[HSE06 hybrid DFT] hexagonal Al6HfTi in #187: computed band gap = 0.00 eV
[r²SCAN+D3(BJ)] triclinic Br2GaI in #2, at p = 4 GPa: computed band gap = 2.66 eV
[LC-ωPBE] tetragonal BeNaP in #129: computed band gap = 6.75 eV
[HSE06 hybrid DFT] cubic Al6BGaN8 in #216: computed band gap = 4.50 eV
[r²SCAN+rVV10] Ti3Mo2Si2C7 in R3m: computed band gap = 0.00 eV
[HSEsol] tetragonal HfO8TiZr2 in #121, (001)-plane biaxial strain: +2%, cell clamped out of plane: computed band gap = 5.09 eV
[HSE06 hybrid DFT] trigonal Al2Ga2PSb3 in #156, lattice fixed to that of Ga2Al2PAs3: computed band gap = 0.42 eV
[PBEsol+DMFT] Pd7In in I4/mmm: computed band gap = 0.00 eV
[HSE06 hybrid DFT] B20 NiSi, under uniaxial strain of +2.4% in the [111] direction: computed band gap = 0.00 eV [measured: unstrained NiSi (Pnma): band gap 0 eV (a metal, no gap)]
[r²SCAN+D3(BJ)] MgInAlO4 in Imma: computed band gap = 3.45 eV
[HSE06+D3(BJ)] rhombohedral O9Se4 in #148: computed band gap = 3.12 eV
[r2SCAN meta-GGA] monoclinic AlGaSSe2 in #9, (001) plane strained biaxially by -4.5%: computed band gap = 2.67 eV
[DFT (PBEsol)] rhombohedral CdSeTe4Zn4 in #160: computed band gap = 0.38 eV
[HSE06 hybrid DFT] Pb2TeCl2 in R-3m: computed band gap = 2.39 eV
[HSEsol] trigonal Ag2MgPd3 in #164: computed band gap = 0.00 eV
[PBE0-1/3] monoclinic PbSeSnTe in #12: computed band gap = 1.25 eV
[WC] hexagonal GeNi2 in #194: computed band gap = 0.00 eV
[DD-RSH-CAM] orthorhombic BeCd2O3 in #44, (001) plane strained biaxially by -0.8%: computed band gap = 2.92 eV
[TASK] orthorhombic AsAuKRb in #40, at p = 3 GPa: computed band gap = 1.77 eV
[WC] tetragonal Al3Ir2Mg in #123: computed band gap = 0.00 eV
[DFT (PBEsol)] trigonal HgMg2MnTe4 in #156, lattice fixed to that of Mg2CdHgTe4: computed band gap = 0.21 eV
[r²SCAN+D4] BaAlP2O8 in P-3m1: computed band gap = 0.00 eV
[HSE06 hybrid DFT] rhombohedral Hg4SSe3 in #166: computed band gap = 0.00 eV
[r²SCAN+D3(BJ)-ATM] monoclinic AgCuGe2N2O2 in #6: computed band gap = 1.19 eV